{"formula": "Ag1 La1 Zn1", "sg": "P-6m2", "case": "uniaxially strained by +1% along [11-20]", "xc": "revPBE+D3(BJ)", "density of states within about 0.2 eV of the Fermi level [states/eV per atom]": 0.592, "energy relative to the unstrained cell [meV/atom]": 1.060, "uniaxial stress, positive in tension [GPa]": 0.962}
{"formula": "YSn3", "sg": "Fm-3m", "xc": "PW91", "lowest optical phonon at the zone centre (negative if imaginary) [cm⁻¹]": 70.59}
{"formula": "beta-FeB", "sg": "Pnma", "xc": "r²SCAN", "density of states within about 0.2 eV of the Fermi level [states/eV per atom]": 0.568, "spin polarisation near the Fermi level [%]": -40.85, "largest spin moment on one atom [μB]": 2.002, "lab value": "ordered moment 1.1 μB (for Fe, 4 K, magnetisation)"}
{"formula": "Sr3HfPb2O9", "sg": "Cmmm", "xc": "GGA-PBE", "calculated band gap [eV]": 0.77}
{"formula": "Ti1 W1", "sg": "P4/mmm", "xc": "r²SCAN", "density of states within about 0.2 eV of the Fermi level [states/eV per atom]": 0.869, "mean Fermi velocity [10⁵ m/s]": 5.093, "spin polarisation near the Fermi level [%]": 1.16, "largest spin moment on one atom [μB]": 0.654}
{"formula": "WSnS4", "sg": "P-6m2", "xc": "HSE", "remark": "doubtful: the step to a band edge, which was taken from another method's bands, may not hold here", "calculated smallest direct gap [eV]": 1.732}
{"formula": "CsCl-type CuZr", "case": "-3% (111) biaxial strain", "xc": "LDA (VWN)", "magnetic moment [μB per atom]": 0.00}
{"formula": "manganese(II) oxide", "sg": "R-3m", "xc": "GGA-PBEsol", "density [g/cm³]": 5.662, "mean distance to the nearest neighbour [Å]": 2.184, "lattice constant a [Å]": 3.146, "lattice constant c [Å]": 7.284, "mean distance from the O site to its 6 nearest neighbours [Å]": 2.184, "lab value": "a = 4.45 Å (NaCl type, rhombohedrally distorted); MnO (rocksalt, Fm-3m): density 5.45 g/cm³"}
{"formula": "O3 Rb2 Sn2", "sg": "R-3m", "case": "+1% (0001) biaxial strain", "xc": "AM05", "remark": "doubtful: the differences between the cells may be largely numerical noise or rounding", "hole mass (harmonic mean over directions) [m_e]": 0.261}
{"formula": "Ga2SeS", "sg": "P-6m2", "xc": "PET-OMAD-S+D3(BJ) (machine-learned potential)", "volume [Å³ per atom]": 21.6}
{"formula": "CSi3O8", "sg": "C2/m", "xc": "GGA-PBEsol", "density [g/cm³]": 4.064, "mean distance to the nearest neighbour [Å]": 1.656, "lattice constant a [Å]": 8.515, "lattice constant b [Å]": 5.124, "lattice constant c [Å]": 4.203, "β of the conventional cell [°]": 91.78}
{"formula": "LiOsO3", "sg": "R-3c", "case": "-3% biaxial strain in the (0001) plane", "xc": "GGA-PBEsol", "volume [Å³ per atom]": 9.5}
{"formula": "Al2 Nb1 Ni1", "sg": "I-4m2", "xc": "revPBE", "volume [Å³ per atom]": 15.1}
{"formula": "In5 La1 Rh1", "sg": "P4/mmm", "xc": "GGA-PBEsol", "volume [Å³ per atom]": 23.5}
{"formula": "WSSe", "sg": "P-3m1", "xc": "optB88-vdW", "calculated smallest direct gap [eV]": 1.600, "lab value": "WSSe (alloy, P63/mmc): optical gap 1.77 eV (1 layer, micro-photoluminescence peak)"}
{"formula": "Ge1 Ni2 Pt2 Si1", "sg": "P-6m2", "xc": "GGA-PBE", "density of states within about 0.2 eV of the Fermi level [states/eV per atom]": 0.628}
{"formula": "Cd1 Hg1 Te2", "sg": "P-4m2", "xc": "GGA-PBEsol", "formation energy [eV per atom]": -0.24}
{"formula": "TaV2O6", "sg": "P42nm", "xc": "PBE+U", "calculated gap between filled and empty bands at the mesh's k-points, which can be wider than the band gap (0 if under 0.1 eV) [eV]": 0.98}
{"formula": "gallium antimonide", "xc": "TASK", "calculated band gap [eV]": 0.88, "lab value": "band gap 0.72 eV (zinc blende, 300 K, optical absorption)"}
{"formula": "C1 Ca1 Co2 O1", "sg": "Fmmm", "case": "pressurized to 2 GPa", "xc": "GGA-PBE", "lattice constant a [Å]": 7.465, "lattice constant b [Å]": 8.627, "lattice constant c [Å]": 8.746, "density [g/cm³]": 4.386, "mean distance to the nearest neighbour [Å]": 1.994, "shortest distance from Ca to its first shell of neighbours [Å]": 2.947}
{"formula": "La1 O6 Sc2 Y1", "sg": "Cm", "case": "+1% (001) biaxial strain", "xc": "LDA", "remark": "doubtful", "hole mass (harmonic mean over directions) [m_e]": 1.701}
{"formula": "Al2 La1 Lu1 O6", "sg": "I-42m", "case": "+2% biaxial strain parallel to (001), zero out-of-plane strain", "xc": "GGA-PBEsol", "hole mass (harmonic mean over directions) [m_e]": 1.082, "energy relative to the unstrained cell [meV/atom]": 10.21, "mean in-plane stress, positive in tension [GPa]": 7.966}
{"formula": "Ge4 S1 Se2 Te1", "sg": "Pm", "case": "uniaxially strained by -2% along [100]", "xc": "rev-vdW-DF2", "longest distance from S to its first shell of neighbours [Å]": 2.525, "mean transverse strain [%]": 0.659}
{"formula": "Al1 Co2 Cu1 O4", "sg": "C2/m", "xc": "LDA", "volume [Å³ per atom]": 9.6}
{"formula": "Cr1 P1 Te4", "case": "two-dimensional (2D) nanosheet", "xc": "GGA-PBE", "magnetic moment [μB per atom]": 0.46}
{"formula": "niobium pentoxide", "sg": "Pmmn", "xc": "PBE0+D3(BJ)", "calculated smallest direct gap [eV]": 5.144, "lab value": "Nb2O5 (orthorhombic, Pbam): band gap 3.5 eV"}
{"formula": "AlTaO4", "sg": "P-4m2", "xc": "GGA-PBEsol", "formation energy [eV per atom]": -2.84}
{"formula": "Ag1 Bi1 Hg1 S3", "sg": "Cc", "xc": "AM05", "remark": "doubtful: it includes the strain energy of another functional's geometry", "formation energy [eV per atom]": -0.15}
{"formula": "Fe5 Ni1", "sg": "Cmmm", "case": "+1.5% biaxial strain parallel to (001), zero out-of-plane strain", "xc": "GGA-PBE", "density of states within about 0.2 eV of the Fermi level [states/eV per atom]": 0.802, "spin polarisation near the Fermi level [%]": -58.22, "largest spin moment on one atom [μB]": 2.690, "energy relative to the unstrained cell [meV/atom]": 6.172, "mean in-plane stress, positive in tension [GPa]": 5.841}
{"formula": "Pt1 S4 Zr1", "sg": "P3m1", "xc": "PBE+D3(BJ)", "remark": "doubtful", "mean electronic relative permittivity": 11.99, "long-wavelength refractive index (mean over directions)": 3.463}
{"formula": "Co2 Fe1 Te4", "sg": "C2/m", "case": "pressurized to 10 GPa", "xc": "MACE-MPA-0 (machine-learned potential)", "volume [Å³ per atom]": 17.9}
{"formula": "SnGeSe2", "case": "sheet, +1.6% uniaxial strain in its plane, at right angles to a shortest lattice vector", "xc": "GGA-PBE", "remark": "doubtful: the k-points may have missed a band edge, or a crossing of bands", "ionization energy [eV]": 4.40}